DFT results

We ran GGA-PBEsol on the (112̄0) trigonal Si₂CGe surface (#156) (film thickness 8.6 Å) and found that its IP is 4.58 eV.
When a nanosheet of monoclinic Mo₃S₄SeTe (#8) (number of layers: 2) is calculated with r2SCAN+rVV10 (remark: doubtful), the IP is 4.87 eV.
We ran r2SCAN+D3(BJ) on a nanosheet of rhombohedral BiSbSeTe₂ (#160) (thickness 1 layer) (remark: doubtful) and found that its IP is 5.26 eV.
We ran GGA-PBEsol on the (110) cubic zinc sulfide surface (film thickness 5.7 Å) and found that its IP is 5.99 eV. When it is measured, the ionisation energy is 7.5 eV ((110) face, photoemission).
We ran HSEsol on the (100) surface of La4N2Se3 (Pnnm) (7.2 Å film) and found that its IP is 5.67 eV.
We ran GGA-PBEsol on the (101̄0) 2H-gallium antimonide surface (film thickness 14.9 Å) and found that its IP is 4.44 eV. Measurements on GaSb (F-43m) find an ionisation energy of 4.91 eV.
When the (112̄0) rhombohedral ordered Ge₀.₇₅Si₀.₂₅ surface (#160) (H-terminated 9.9 Å slab) is calculated with GGA-PBE, the IP is 4.30 eV.
We ran GGA-PBEsol on a (010) film of LaYO3 (about 8 Å thick (on the ordered crystal's own axes), with Sc for the outermost La) and found that its IP is 4.91 eV.
When a sheet of α-MgCl2 (R-3m) (1 layer) is calculated with LDA, the IP is 8.39 eV.
We ran RPBE on the (010) monoclinic Ti₃SeS₂ surface (#8) (film thickness 6.5 Å) and found that its IP is 3.40 eV.
When the (11-20) surface of SnGe (R-3m) (8.6 Å film, hydrogen-capped) is calculated with GGA-PBEsol, the IP is 4.48 eV.
We ran GGA-PBE on the (112̄0) rhombohedral ordered Hg₀.₅Zn₀.₅Te surface (#160) (film thickness 4.4 Å) and found that its IP is 5.04 eV.
We ran GGA-PBE on the (0001) rhombohedral Mg₂Pt₃O₈ surface (#166) (film thickness 14.5 Å) and found that its IP is 6.65 eV.
When the (010) monoclinic ordered GaAs₀.₂Sb₀.₈ surface (#8) (film thickness 4.3 Å) is calculated with GGA-PBEsol, the IP is 4.89 eV.
We ran LDA on a nanosheet of ordered Sb₂Se₁.₅Te₁.₅ (remark: doubtful) and found that its IP is 5.11 eV.
When the (112̄0) trigonal ordered CdS₀.₅Se₀.₅ surface (#156) (film thickness 8.4 Å) is calculated with HSE06@PBE, the IP is 6.57 eV.
We ran GGA-PBEsol on a (010)-oriented film of ordered In₀.₅Al₀.₅N (~12 Å thick, indexed on the ordered crystal's axes, outermost In replaced by Sc) and found that its IP is 3.61 eV.
When the (110) α-zinc chloride surface (film thickness 10.3 Å) is calculated with AM05, the IP is 7.52 eV.
We ran PBEsol+D3(BJ) on the (101̄1) hexagonal lanthanum oxysulfide surface (film thickness 12.4 Å) and found that its IP is 4.83 eV.
We ran HSE06@PBE on the (110) rock-salt barium oxide surface (film thickness 11.9 Å) and found that its IP is 3.83 eV. Experiment gives BaO (Fm-3m) an ionisation energy of 5 eV (photoemission threshold).
When S substituting for I in a sheet of ZnI2 (1 in 24) is calculated with r²SCAN, the IP is 6.30 eV.
When a (100)-oriented film of yttrium phosphate (≈10 Å thick, O → S substitution at the outermost O sites) is calculated with LDA, the IP is 5.36 eV.
When the (010) monoclinic ordered AlP₀.₇₅As₀.₂₅ surface (#8) (film thickness 9.8 Å) is calculated with GGA-PBE, the IP is 5.60 eV.
We ran GGA-PBE on the (110) orthorhombic CsKTe₃ surface (#36) (film thickness 13.9 Å) and found that its IP is 4.30 eV.